DFT results

r²SCAN+D4 gives tetragonal CsAuBr3 perovskite [I4/mmm, No. 139] a lattice constant a of 7.739 Å and a lattice constant c of 11.410 Å. When it is measured, a = 7.787 Å (tetragonal distorted perovskite, single crystal, 298 K, single-crystal X-ray diffraction).

revTPSS predicts that anglesite (PbSO4) has a calculated least direct gap of 4.49 eV.

vdW-DF3-opt2 gives sillenite Bi12GeO20 an isotropic shear modulus of 33.8 GPa, an isotropic Young's modulus of 85.5 GPa, an isotropic Poisson's ratio of 0.265, an elastic constant C11 of 125 GPa, an elastic constant C12 of 28.5 GPa and an elastic constant C13 of 28.5 GPa. When it is measured, the shear modulus is 32 GPa, the Young's modulus is 82 GPa, the Poisson's ratio is 0.28, the C11 is 128 GPa (single crystal, 300 K) and the C12 is 30.5 GPa (single crystal, constant electric field).

SCAN predicts that zircon ErVO4 has an elastic constant C33 of 339 GPa, an elastic constant C44 of 50.4 GPa and an elastic constant C66 of 20.7 GPa. In the lab, ErVO4 (I41/amd) shows a C33 of 313 GPa (Brillouin scattering), a C44 of 50.1 GPa (Brillouin scattering) and a C66 of 17.7 GPa (Brillouin scattering).

r²SCAN+rVV10 gives NaFeO2 [Pna21] a cohesive energy of 4.75 eV per atom.

BLYP gives orthorhombic Al2W3O12 a lattice constant a of 12.972 Å, a lattice constant b of 9.247 Å and a lattice constant c of 9.320 Å.

r²SCAN0 gives Ba3Bi2TeO9 [P-3c1] a volume of 16 Å³ per atom. Experimentally, Ba3Bi2TeO9 (P-3c1) has a volume of 16.41 Å³/atom (diffraction).

r²SCAN+D3 gives Zr2Co [I4/mcm] (remark: in its own antiferromagnetic order) a magnetic moment of 0.0 μB per atom.